DFT results

Ac2H2TeSe (space group P-3m1) by r2SCAN => mean atomic volume 24 A^3/atom
VZn2Al8 (space group C2/m) by r2SCAN => mean atomic volume 15 A^3/atom
RbKOsF6 (space group P312) by r2SCAN => mean atomic volume 20 A^3/atom
CaPt2Cu3 (space group P6/mmm) by r2SCAN => mean atomic volume 16 A^3/atom
Sr3IrZn2 (space group Pnma) by r2SCAN => mean atomic volume 30 A^3/atom
Ti2TaPb (space group P4/mmm) by r2SCAN => mean atomic volume 19 A^3/atom
KBOF2 (space group P21/c) by r2SCAN => mean atomic volume 13 A^3/atom; vs measured: volume 13.36 Å³/atom (296 K, diffraction)
SbSe (space group C2/m) by r2SCAN+rVV10 => mean atomic volume 30 A^3/atom
Hf5Al3C (space group P63/mcm) by r2SCAN => mean atomic volume 18 A^3/atom
LaNi3CuAl (space group P-6m2) by r2SCAN => mean atomic volume 15 A^3/atom
Zr3AlC (space group Cmcm) by r2SCAN => mean atomic volume 18 A^3/atom
SrCaCuO3 (space group Imm2) by r2SCAN => mean atomic volume 13 A^3/atom